Measurements on CaCrO4 (I41/amd) find a = 7.265 Å (tetragonal) and a density of 3.22 g/cm³ (293 K). chromatite (CaCrO₄) was studied in PBEsol, where its length of lattice vector a equals 7.226 angstrom, its lattice constant c equals 6.221 angstrom, its density ρ equals 3.191 g/cm³ and its average nearest-neighbor distance ⟨dNN⟩ equals 1.767 angstrom. In the lab, CsCuBr3 (C2221) shows a = 7.666, b = 12.776, c = 12.653 Å (diffraction, on the paper's own axes). CsCuBr3 in C2221 was studied in r2SCAN, where its length of lattice vector a equals 7.696 angstrom, its cell parameter along the b axis equals 12.82 angstrom, its lattice constant c equals 12.72 angstrom, its density ρ equals 4.616 g/cm³, its average nearest-neighbor distance ⟨dNN⟩ equals 2.668 angstrom and its distance from copper to the closest atom in its first coordination shell equals 2.370 angstrom. Experimentally, SnS2 (P63mc) has a = 3.645 Å (4H). Experimentally, SnS2 (hexagonal, P-3m1) has a density of 4.5 g/cm³. 4H-SnS2 in P63mc was studied in PBE+D3(BJ), where its length of lattice vector a equals 3.670 angstrom, its lattice constant c equals 11.64 angstrom, its density ρ equals 4.471 g/cm³, its average nearest-neighbor distance ⟨dNN⟩ equals 2.584 angstrom and its shortest Sn nearest-neighbor distance equals 2.584 angstrom. Within PBE, a two-dimensional structure of Hf₂ZrS₅Se is found to have a length of lattice vector a of 3.679 angstrom, a cell parameter along the b axis of 19.09 angstrom, an average nearest-neighbor distance ⟨dNN⟩ of 2.564 angstrom and a vertical height h between the lowest and highest atoms of 3.099 angstrom.